Within mTASK, K6S2Se [I4/mmm] (remark: doubtful) is found to have a hole mass (harmonic mean over directions) of 6.045 m_e.
Within r2SCAN-L, Zn2SO [Pmc21] (remark: doubtful: it includes the strain energy of another functional's geometry) is found to have an energy of mixing from ZnO and ZnS in the P63mc structure of 61.96 meV/atom.
In experiments on unstrained Nb3Sn (Pm-3n), the volume is 18.49 Å³/atom (diffraction). Within LDA, A15 niobium-tin [Pm-3n] (+2% uniaxial deformation along [111]) is found to have a volume of 18.1 Å³ per atom.
Within rev-vdW-DF2, Hf2ZrTi3N6 [C2/m] (-0.8% uniaxial strain along [100]) is found to have a density of states within about 0.4 eV of the Fermi level of 0.396 states/eV per atom.
AgCd2InS4 [I-42m] (-3% biaxial strain parallel to (001)) was studied in LDA, where its volume equals 23.4 Å³ per atom.
Within GGA-PBEsol, PdSr2 [I4/mcm] is found to have a lowest optical phonon at the zone centre (negative if imaginary) of -32.58 cm⁻¹.
Within HSE, AlLiMoOs [F-43m] ((001)-plane biaxial strain: +2.4%, cell clamped out of plane) is found to have a density of states within about 0.2 eV of the Fermi level of 0.050 states/eV per atom, an energy relative to the unstrained cell of 21.50 meV/atom and a mean in-plane stress, positive in tension of 10.05 GPa.
Heusler Ru2SnZr (-0.5% biaxial strain parallel to (001)) was studied in r²SCAN (remark: without LO-TO splitting), where its highest zone-center phonon frequency equals 218 cm⁻¹.
L12 LaPb3 [Pm-3m] was studied in GGA-PBEsol, where its Poisson's ratio (Hill average) equals 0.299, its longitudinal speed of sound in a polycrystal equals 2.880 km/s, its transverse speed of sound in a polycrystal equals 1.543 km/s and its elastic Debye temperature equals 166.8 K.
Within GGA-PBEsol, rhombohedral lanthanum aluminate [R-3c] (+1.6% uniaxial deformation along [0001]) (remark: without LO-TO splitting) is found to have a highest zone-center phonon frequency of 743 cm⁻¹.
Within AM05, Zr2VWCo2Si4 [C222] (remark: doubtful: it includes the strain energy of another functional's geometry) is found to have a formation energy of -0.52 eV per atom.
tantalum monoboride [Cmcm] was studied in HSE, where its lowest optical phonon at the zone centre (negative if imaginary) equals 163.5 cm⁻¹.